TiNb4MoSn2 (space group P-4m2) by isotropic Eliashberg theory in PBEsol => superconducting temperature by isotropic Eliashberg theory 19.7 K
Mg4RhPt6As6 (space group Im-3m), spin-orbit: if heavy by Eliashberg theory (on r²SCAN's linear response, with PBEsol's spin-orbit correction) => superconducting temperature by isotropic Eliashberg theory 3.6 K, superconducting temperature by anisotropic Eliashberg theory in r2SCAN, with any correction for spin-orbit coupling 4.0 K, electron-phonon coupling λ 0.84, logarithmic mean energy of the phonons that couple in r2SCAN, with any correction for spin-orbit coupling 8.0 meV, Sommerfeld coefficient γ in r2SCAN, with any correction for spin-orbit coupling 24.44 mJ/(mol K²), London penetration depth without defects in r2SCAN, with any correction for spin-orbit coupling 97 nm
Ti2Nb2V3Zn5 (space group P-6m2) by isotropic Eliashberg theory in PBEsol => superconducting temperature by isotropic Eliashberg theory 0.9 K
V2Mo (space group P-3m1), spin-orbit: if heavy by isotropic Eliashberg theory in r²SCAN => superconducting temperature by isotropic Eliashberg theory 3.1 K
In4Te5 (space group P-3m1), spin-orbit: if heavy by Eliashberg theory (on r²SCAN's linear response, with PBEsol's spin-orbit correction) => superconducting temperature by isotropic Eliashberg theory 1.3 K, superconducting temperature by anisotropic Eliashberg theory in r2SCAN, with any correction for spin-orbit coupling 1.4 K, electron-phonon coupling λ 0.66, logarithmic mean energy of the phonons that couple in r2SCAN, with any correction for spin-orbit coupling 5.9 meV, Sommerfeld coefficient γ in r2SCAN, with any correction for spin-orbit coupling 8.30 mJ/(mol K²), London penetration depth without defects in r2SCAN, with any correction for spin-orbit coupling 71 nm
Nb3Mo (space group Fm-3m), spin-orbit: if heavy by isotropic Eliashberg theory in r²SCAN => superconducting temperature by isotropic Eliashberg theory 6.7 K; vs measured: Nb0.75Mo0.25 (alloy, bcc, Im-3m): superconducting temperature 3.4 K
TmTa4B10 (space group Cmmm) by isotropic Eliashberg theory in r²SCAN => superconducting temperature by isotropic Eliashberg theory 2.6 K
TaNb5Sn2 (space group P-4m2), spin-orbit: if heavy by Eliashberg theory (on r²SCAN's linear response, with PBEsol's spin-orbit correction) => superconducting temperature by isotropic Eliashberg theory 17.3 K, superconducting temperature by anisotropic Eliashberg theory in r2SCAN, with any correction for spin-orbit coupling 18.0 K, electron-phonon coupling λ 1.51, logarithmic mean energy of the phonons that couple in r2SCAN, with any correction for spin-orbit coupling 13.1 meV, Sommerfeld coefficient γ in r2SCAN, with any correction for spin-orbit coupling 57.57 mJ/(mol K²), London penetration depth without defects in r2SCAN, with any correction for spin-orbit coupling 95 nm
Zr2Nb7Pb (space group R-3m) by isotropic Eliashberg theory in r²SCAN => superconducting temperature by isotropic Eliashberg theory 9.1 K
BiSnSe3 (space group P21/m) by isotropic Eliashberg theory in PBEsol => superconducting temperature by isotropic Eliashberg theory 2.6 K
TmTa5B12 (space group R-3m) by isotropic Eliashberg theory in r²SCAN => superconducting temperature by isotropic Eliashberg theory 4.5 K
Ti4CN3 (space group R-3m) by isotropic Eliashberg theory in r²SCAN => superconducting temperature by isotropic Eliashberg theory 5.9 K
BaCaGa4 (space group P6/mmm), spin-orbit: if heavy by isotropic Eliashberg theory in r²SCAN => superconducting temperature by isotropic Eliashberg theory 0.6 K
Mo (space group Im-3m) by isotropic Eliashberg theory in r²SCAN => superconducting temperature by isotropic Eliashberg theory 0.7 K; vs measured: superconducting temperature 0.92 K (crystalline)
LiCu2Ge (space group Fm-3m) by isotropic Eliashberg theory in r²SCAN => superconducting temperature by isotropic Eliashberg theory 0.1 K
Sc3Zr5N8 (space group R-3m) by isotropic Eliashberg theory in r²SCAN => superconducting temperature by isotropic Eliashberg theory 7.1 K
TiNbC2 (space group R-3m) by isotropic Eliashberg theory in PBEsol => superconducting temperature by isotropic Eliashberg theory 3.0 K
Tb4CuAl12 (space group Im-3m) by isotropic Eliashberg theory in r²SCAN => superconducting temperature by isotropic Eliashberg theory 0.0 K
NiAs-type PtPb by isotropic Eliashberg theory in PBEsol => superconducting temperature by isotropic Eliashberg theory 2.7 K
Cu2GeSb (space group P-6m2) by isotropic Eliashberg theory in r²SCAN => superconducting temperature by isotropic Eliashberg theory 1.5 K
CaTa2CN2 (space group P63/mmc), spin-orbit: if heavy by Eliashberg theory (on r²SCAN's linear response, with PBEsol's spin-orbit correction) => superconducting temperature by isotropic Eliashberg theory 4.7 K, superconducting temperature by anisotropic Eliashberg theory in r2SCAN, with any correction for spin-orbit coupling 4.5 K, electron-phonon coupling λ 0.68, logarithmic mean energy of the phonons that couple in r2SCAN, with any correction for spin-orbit coupling 19.4 meV, Sommerfeld coefficient γ in r2SCAN, with any correction for spin-orbit coupling 3.68 mJ/(mol K²), London penetration depth without defects in r2SCAN, with any correction for spin-orbit coupling 68 nm
NbMo6N4 (space group C2/m) by isotropic Eliashberg theory in r²SCAN => superconducting temperature by isotropic Eliashberg theory 7.4 K
copper(II) telluride (space group P-3m1), spin-orbit: if heavy by Eliashberg theory (on r²SCAN's linear response, with PBEsol's spin-orbit correction) => superconducting temperature by isotropic Eliashberg theory 0.2 K, superconducting temperature by anisotropic Eliashberg theory in r2SCAN, with any correction for spin-orbit coupling 0.3 K, electron-phonon coupling λ 0.43, logarithmic mean energy of the phonons that couple in r2SCAN, with any correction for spin-orbit coupling 8.3 meV, Sommerfeld coefficient γ in r2SCAN, with any correction for spin-orbit coupling 3.60 mJ/(mol K²), London penetration depth without defects in r2SCAN, with any correction for spin-orbit coupling 56 nm
TaNb6Al (space group R-3m) by isotropic Eliashberg theory in r²SCAN => superconducting temperature by isotropic Eliashberg theory 9.8 K
La2CuSi3 (space group P-6m2), spin-orbit: if heavy by isotropic Eliashberg theory in r²SCAN => superconducting temperature by isotropic Eliashberg theory 0.9 K
LiPdH2 (space group P4/mmm), spin-orbit: if heavy by isotropic Eliashberg theory in r²SCAN => superconducting temperature by isotropic Eliashberg theory 2.1 K
Li2RuSi3 (space group P63/mmc) by isotropic Eliashberg theory in PBEsol => superconducting temperature by isotropic Eliashberg theory 15.1 K
C14 Laves phase ScTc2 (space group P63/mmc) by isotropic Eliashberg theory in r²SCAN => superconducting temperature by isotropic Eliashberg theory 18.4 K; vs measured: superconducting temperature 10.9 K
Zr8N9 (space group P-31m), spin-orbit: if heavy by isotropic Eliashberg theory in r²SCAN => superconducting temperature by isotropic Eliashberg theory 6.3 K
Pt3Ga7 (space group Im-3m) by isotropic Eliashberg theory in r²SCAN => superconducting temperature by isotropic Eliashberg theory 0.0 K
Ta2H3 (space group Fdd2), spin-orbit: if heavy by Eliashberg theory (on r²SCAN's linear response, with PBEsol's spin-orbit correction) => superconducting temperature by isotropic Eliashberg theory 10.2 K, superconducting temperature by anisotropic Eliashberg theory in r2SCAN, with any correction for spin-orbit coupling 10.9 K, electron-phonon coupling λ 1.02, logarithmic mean energy of the phonons that couple in r2SCAN, with any correction for spin-orbit coupling 16.8 meV, Sommerfeld coefficient γ in r2SCAN, with any correction for spin-orbit coupling 7.59 mJ/(mol K²), London penetration depth without defects in r2SCAN, with any correction for spin-orbit coupling 52 nm
NaC6 (space group R-3m) by isotropic Eliashberg theory in PBEsol => superconducting temperature by isotropic Eliashberg theory 22.0 K